Computed values

Q: What does PBEsol+DMFT give for orthorhombic HfTiW (Imma)?
A: The maximum dynamically screened moment of a d shell in the paramagnetic state is 0.174 μ_B, the max. d-shell μ$_{inst}$ is 1.612 μ_B and the quasi-particle mass in units of the bare band mass is 1.066.

Q: What does r2SCAN give for monoclinic Cs$_{2}$Ag$_{2}$Cd$_{2}$Te$_{3}$Se (C2)?
A: The electron band mass is 0.20 m0.

Task: estimate the MS1 result for monoclinic PdPtAg$_{10}$ (C2/m).
Answer: formation energy per atom -0.01 eV/atom

Q: What does PBEsol give for Sc2MnNiAu8 (I4/mmm)?
A: The atomic volume is 16.7 Å³ per atom.

Task: estimate the PBEsol result for CdHg3Se3Te (R3m).
Answer: lowest zone-center optical phonon frequency (negative if imaginary) 12.87 cm^-1 and basal-plane (⊥ c) lattice thermal conductivity at T = 300 K 0.665 W m⁻¹ K⁻¹

Q: What does r2SCAN+D3(BJ) give for orthorhombic CO$_{2}$ (Pnma)?
A: The c-axis length is 3.651 Å, the density ρ is 1.738 g cm⁻³, the avg. NN distance r$_{NN}$ is 1.160 Å, the shortest O–neighbor distance in the first coordination shell is 1.160 Å and the longest center-to-vertex distance in the O coordination polyhedron is 1.161 Å.
When CO2 (solid, Pa-3) is measured, the density is 1530 kg/m³ (194 K).

Task: estimate the r2SCAN+rVV10+SOC result for triclinic ZrAuBr$_{6}$ (P-1).
Answer: theoretical E$_{gap}$ 0.00 eV

Task: estimate the LDA result for In3Al2As5 (R3m) (at 3 GPa).
Answer: theoretical direct gap E$_{g}$,dir 0.432 eV

Task: estimate the rSCAN result for cubic Mn$_{3}$Rh (Pm-3m).
Answer: electronic density of states near the Fermi level (within about 0.2 eV) 1.395 states/eV per atom and average electron speed at the Fermi level 3.314 10⁵ m/s

Task: estimate the r2SCAN-L result for monoclinic HfSnGe$_{2}$O$_{8}$ (C2/m).
Answer: hole effective mass (harmonic mean over directions) 1.591 m0

Task: estimate the r2SCAN+SOC result for tetragonal LuTiSi (P4/nmm).
Answer: atomic volume 19.3 Å³ per atom

Task: estimate the SevenNet-0 (machine-learned potential) result for tetragonal LaAg$_{2}$GeSi (I4mm) (+2.4% biaxial strain in the (001) plane).
Answer: strain energy per atom 6.208 meV per atom and mean in-plane stress σ$_{∥}$ (positive = tensile) 1.892 GPa

Task: estimate the r2SCAN+D3(BJ) result for triclinic AlBr$_{2}$I (P-1) (at 2 GPa).
Answer: theoretical E$_{gap}$ 3.82 eV

Q: What does PET-MAD-S 1.6 (machine-learned potential) give for tetragonal ordered Sn$_{0.375}$Ge$_{0.625}$ (P-4m2) (remark: without LO-TO splitting)?
A: The highest-frequency Γ mode without LO–TO splitting is 252 cm^-1.

Task: estimate the HSE06 result for Sr4MgTe5 (R-3m).
Answer: theoretical E$_{gap}$ 2.41 eV

Task: estimate the GLLB-SC result for tetragonal ordered BaS$_{0.25}$Se$_{0.75}$ (P4/mmm) (remark: doubtful).
Answer: electron band mass 0.44 m0

Task: estimate the vdW-DF3-opt1 result for trigonal In$_{5}$AlP$_{4}$Sb$_{2}$ (P3m1) (+1.5% uniaxial strain along [1-100]).
Answer: theoretical E$_{gap}$ 0.00 eV

Q: What does r2SCAN give for orthorhombic W$_{2}$InGaO$_{8}$ (Imm2) (at 3 GPa)?
A: The longest center-to-vertex distance in the O coordination polyhedron is 2.173 Å and the relative change in volume ΔV/V$_{0}$ is -1.322 %.

Q: What does HSE06 give for monoclinic CsC$_{2}$O$_{2}$ (C2/m) (+2.4% uniaxial strain along [010], other dimensions held)?
A: The theoretical direct gap E$_{g}$,dir is 4.356 eV.

Q: What does HSE06 give for hexagonal GdSH (P6$_{3}$/mmc)?
A: The magnetic moment is 2.33 μB/atom.

Task: estimate the r2SCAN result for tetragonal Hf$_{3}$ScAg$_{4}$ (I4mm).
Answer: formation energy per atom -0.12 eV/atom

Q: What does PBEsol give for tetragonal Cs$_{2}$LiAuF$_{6}$ (I4/mmm) (+2.25% shear strain between [110] and [001])?
A: The lowest zone-center optical phonon frequency (negative if imaginary) is 54.45 cm^-1, the average high-frequency dielectric constant is 2.765 and the direction-averaged n(0) is 1.663.

Task: estimate the PBEsol result for monoclinic Rb$_{2}$MgZn$_{2}$Se$_{4}$ (C2/m).
Answer: formation energy per atom -1.01 eV/atom

Q: What does MS0 give for hexagonal RbScO$_{2}$ (P6$_{3}$/mmc) (-1% uniaxial strain along [1-100])?
A: The atomic volume is 14.8 Å³ per atom.
Experimentally, unstrained RbScO2 (P63/mmc) has a volume of 14.63 Å³/atom (diffraction).